When PbFCl-type LaSeF [P4/nmm] is calculated with r2SCAN meta-GGA, the volume is 20.6 Å³/atom. When cubic Ba₂TiSnO₆ [No. 225] (at 1.5 GPa) is calculated with CAM-B3LYP, the volume is 13.3 Å³/atom. We ran r2SCAN meta-GGA on tetragonal ordered In₀.₅Ga₀.₅S [No. 140] and found that its volume is 23.0 Å³/atom. We ran GGA-PBEsol on rhombohedral Sn₂Ge₃Se₂Te₃ [No. 160] and found that its volume is 26.2 Å³/atom. We ran GFN1-xTB (tight binding) on orthorhombic AlB₄N₅ [No. 44] and found that its volume is 6.9 Å³/atom. We ran GGA-PBEsol on monoclinic Mg₂CdHgSe₄ [No. 6] (+0.5% equibiaxial strain in (100)) and found that its volume is 28.3 Å³/atom. We ran MACE-MPA-0 (machine-learned potential) on cubic NbIrCu₄ [No. 216] and found that its volume is 12.9 Å³/atom. When monoclinic Ba₈Si₃GeO₁₆ [No. 6] is calculated with rigid-ion Morse (force field), the volume is 16.8 Å³/atom. We ran GGA-PBEsol on monoclinic Au₃BiSe₄ [No. 12] and found that its volume is 22.5 Å³/atom. We ran CHGNet 0.3.0 (machine-learned potential) on anti-ThCr2Si2-type Er₂BiO₂ and found that its volume is 19.5 Å³/atom. When Ba3Bi2 [R-3] is calculated with PET-OMat-S (machine-learned potential), the volume is 47.7 Å³/atom. When zinc-blende cadmium monosulfide (uniaxially strained by +0.8% along [111]) is calculated with PET-OMat-S (machine-learned potential), the volume is 26.2 Å³/atom. As measured, unstrained CdS (F-43m) has a volume of 24.81 Å³/atom (diffraction). When monoclinic ScSbTi₄O₁₁ [No. 8] is calculated with r2SCAN meta-GGA, the volume is 12.0 Å³/atom. We ran WC on cubic Au₃VSe₄ [No. 215] (+1.5% equibiaxial strain in (110)) and found that its volume is 27.2 Å³/atom. We ran PBEsol+D4+SOC on tetragonal Ca₂SeF₂ [No. 139] and found that its volume is 16.9 Å³/atom. When orthorhombic Cu₂HgSnS₂Se₂ [No. 42] is calculated with GGA-PBEsol, the volume is 22.4 Å³/atom. When monoclinic Rb₂HfBr₄I₂ [No. 12] (uniaxially strained by +2.4% along [010]) is calculated with r2SCAN meta-GGA, the volume is 38.6 Å³/atom. When orthorhombic BaAg₂SnO₄ [No. 23] is calculated with HISS, the volume is 16.5 Å³/atom. When rhombohedral KAg₂BiCl₆ [No. 148] is calculated with PET-MAD-S 1.6 (machine-learned potential), the volume is 31.0 Å³/atom. We ran HSE06 hybrid DFT on Li6OTe2 [Fm-3m] and found that its volume is 17.3 Å³/atom. When monoclinic AlB₃N₄ [No. 8] (uniaxially strained by +0.8% along [100]) is calculated with r²SCAN+rVV10, the volume is 8.5 Å³/atom. We ran rev-vdW-DF2 on K2PbSb2 [Ibam] and found that its volume is 42.3 Å³/atom. We ran HSE06 hybrid DFT on orthorhombic HfV₂Al₃In [No. 42] and found that its volume is 16.3 Å³/atom. We ran MACE-MPA-0 (machine-learned potential) on hexagonal Ag₅Se [No. 189] and found that its volume is 18.5 Å³/atom.